DFT results

Mo₄Al₃ in Fmmm; HISS; calculated band gap E_g: 0.00 eV
monoclinic nickel tungstate; PBEsol+SOC; max. atomic spin moment m_s: 1.540 Bohr magnetons; magnitude of the largest atomic orbital magnetic moment: 0.163 Bohr magnetons [experiment: ordered moment = 2.25 μB (single crystal, for Ni, single-crystal neutron diffraction)]
ordered Sn₀.₅Ge₀.₅Se₀.₅Te₀.₅ in R3m; PBEsol; hole eff. mass (directional harmonic avg.): 0.184 m0
Sn₃Zn₂Te₅ in R3̄m; r2SCAN; unit-cell parameter a: 4.307 angstrom; c-axis lattice parameter: 53.21 angstrom; theoretical density: 6.554 g/cm^3; ⟨d_NN⟩: 3.037 angstrom; smallest first-neighbour distance of tellurium: 2.937 angstrom; longest Te–X distance (X = first-shell neighbor): 3.144 angstrom
Cu₂CdSiSe₂Te₂ in Fmm2; PBEsol; unit-cell parameter a: 8.322 angstrom; unit-cell parameter b: 8.388 angstrom; c-axis lattice parameter: 11.29 angstrom; theoretical density: 5.739 g/cm^3; ⟨d_NN⟩: 2.449 angstrom
C₈H₄N₂ in P2₁/c; LDA (remark: doubtful: it includes the strain energy of another functional's geometry); formation energy per atom: 0.17 eV per atom
TaCu in R3̄m; vdW-DF3-opt1; formation energy per atom: 0.26 eV per atom
PuSe (plutonium monoselenide) in Pm3̄m; HSE06; cell volume per atom: 23.6 Å³/atom [experiment: PuSe (Fm-3m): volume = 24.05 Å³/atom (diffraction)]
HfW₄Si₃C₈ in P3m1; MS-B86bl; cell volume per atom: 12.3 Å³/atom
CrFeSi₂ in Fm3̄m; RPA@PBEsol (remark: doubtful: it includes the strain energy of another functional's geometry); formation energy per atom: -0.08 eV per atom
Ta₈Ru₃Zn in P4/mmm, using the Zr₈Ru₃Zn cell parameters; PBEsol; calculated band gap E_g: 0.00 eV
BaNi2Si in Pmmn; TM (remark: doubtful: it includes the strain energy of another functional's geometry); formation energy per atom: -0.44 eV per atom